Computed values

MoNi₅Si₆ [#99] | mBEEF | energy of formation: -0.4 eV/atom
HfSiO4 [I41/amd], +0.5% biaxial strain in the (001) plane | r2SCAN meta-GGA | volume: 11 Å³/atom; vs measured: unstrained HfSiO4 (I41/amd): volume = 10.73 Å³/atom (diffraction)
Ca₂GeO₄ [#40] | rigid-ion Morse (force field) | lowest optical phonon at the zone centre (negative if imaginary): 72.90 cm⁻¹
Mg₃CdHfO₆ [#160] | PET-OMat-S (machine-learned potential) | lowest optical phonon at the zone centre (negative if imaginary): 43.47 cm⁻¹
GaAl₆Sb₄As₃ [#160] | DFT (PBEsol) (remark: doubtful: the gap is so narrow that the bands may be inverted) | hole mass (harmonic mean over directions): 0.162 m_e
Cr₃W₆Re₂ [#12] | PET-OMat-S (machine-learned potential) | bulk modulus: 274 GPa
KYCoCl₆ [#149] | PET-OMat-S (machine-learned potential) | volume: 30 Å³/atom
HfO₂ [#137], under uniaxial strain of +1.6% in the [110] direction | PET-OMat-S (machine-learned potential) | volume: 11 Å³/atom; vs measured: unstrained HfO2 (P21/c): volume = 11.53 Å³/atom (diffraction)
Cd₄ZnS₅ [#119], biaxially strained by -2.4% in the (001) plane | HSE06 hybrid DFT | onset of strong absorption (10 per μm): 3.597 eV | reflectance at 589 nm: 17.61 % | refractive index at 589 nm: 2.446 | refractive index at 193 nm: 3.040 | extinction coefficient at 193 nm: 1.153
In6AlSb7 [R3m], -2% uniaxial strain along [0001] | r2SCAN meta-GGA | energy relative to the unstrained cell: 3.349 meV/atom | uniaxial stress, positive in tension: -1.533 GPa
BaSiO₃ [#19], -3.6% biaxial strain in (100), no Poisson relaxation | HSE06 hybrid DFT | calculated smallest direct gap: 6.780 eV
PbTe [#194], under uniaxial strain of +1% in the [0001] direction | WC (remark: doubtful: the gap is so narrow that the bands may be crossed or inverted) | calculated smallest direct gap: 0.145 eV; vs measured: unstrained PbTe (rocksalt, Fm-3m): smallest direct gap = 0.32 eV (300 K, direct)
Ag2ZnSnS4 [P-42c] | r2SCAN meta-GGA | energy of formation: -0.5 eV/atom
FeRh₂In [#221] | SOGGA (remark: doubtful: it includes the strain energy of another functional's geometry) | energy relative to the Fm-3m order: -8.750 meV/atom
face-centered cubic Au, biaxially strained by -0.75% in the (111) plane | r2SCAN meta-GGA | volume: 18 Å³/atom; vs measured: unstrained Au (Fm-3m): volume = 16.96 Å³/atom (diffraction)
Sr2Ca2Sb2Se [I4/mmm] | DFT (PBEsol) | energy of formation: -1.2 eV/atom
Pt5Pd [P4/mmm] | r²SCAN+rVV10 | energy of formation: 0.0 eV/atom
Si₇C [#6], +3% biaxial strain in (100), no Poisson relaxation | r2SCAN meta-GGA | calculated band gap: 0.0 eV
Mg₃SnSSe₃ [#8] | MACE-MPA-0 (machine-learned potential) | shear modulus (Hill average): 29.62 GPa | Young's modulus (Hill average): 75.36 GPa | Poisson's ratio (Hill average): 0.272 | longitudinal speed of sound in a polycrystal: 4.682 km/s | transverse speed of sound in a polycrystal: 2.619 km/s | elastic Debye temperature: 309.1 K
K₂Cd₂STeSe [#8] | DFT (PBEsol) (remark: doubtful) | hole mass (harmonic mean over directions): 0.471 m_e
IrN₂ [#14] | r2SCAN meta-GGA | volume: 9 Å³/atom
Sc₂NAs [#166] | r2SCAN meta-GGA | elastic constant C13: 93.35 GPa | elastic constant C33: 253.0 GPa | elastic constant C44: 104.0 GPa | Poisson's ratio (Hill average): 0.282 | longitudinal speed of sound in a polycrystal: 6.874 km/s | transverse speed of sound in a polycrystal: 3.790 km/s
Ag₄TeSe₂ [#1], under uniaxial strain of +1% in the [100] direction | r2SCAN meta-GGA | density of states within about 0.4 eV of the Fermi level: 0.105 states/eV per atom
Ti3Ga [I4/mmm] | DFT-LDA | calculated band gap: 0.0 eV